{"formula": "hexagonal Co6TiSi4", "sg": "No. 187", "case": "under 8 GPa", "xc": "MS2", "density of states within about 0.4 eV of the Fermi level [states/eV per atom]": 0.642}
{"formula": "HfZrTa4Mo2C6", "sg": "Pm", "case": "+1.5% biaxial strain in the (010) plane", "xc": "r²SCAN+SOC", "density of states within about 0.4 eV of the Fermi level [states/eV per atom]": 0.268}
{"formula": "BaRhSi", "sg": "P213", "xc": "DFT-LDA", "density of states within about 0.4 eV of the Fermi level [states/eV per atom]": 0.713}
{"formula": "Ta2CrFe", "sg": "P42/mmc", "xc": "r2SCAN meta-GGA", "density of states within about 0.4 eV of the Fermi level [states/eV per atom]": 0.689, "spin polarisation near the Fermi level [%]": 6.36, "largest spin moment on one atom [μB]": 1.429, "energy relative to the Fm-3m order [meV/atom]": -2.460}
{"formula": "ReSnTeS2Se", "sg": "Cm", "xc": "r2SCAN meta-GGA", "density of states within about 0.4 eV of the Fermi level [states/eV per atom]": 0.372}
{"formula": "MnGa4", "sg": "Im-3m", "observed": "ordered moment 0.8 μB (for Mn, at 1.5 K, by neutron powder diffraction, on a polycrystal)", "xc": "TM", "density of states within about 0.4 eV of the Fermi level [states/eV per atom]": 0.303, "largest spin moment on one atom [μB]": 1.322}
{"formula": "BaLa5S8", "sg": "I-4", "xc": "HSE06 hybrid DFT", "density of states within about 0.4 eV of the Fermi level [states/eV per atom]": 0.477}
{"formula": "Ta5WRu6", "sg": "Immm", "xc": "r²SCAN+rVV10", "density of states within about 0.4 eV of the Fermi level [states/eV per atom]": 0.502}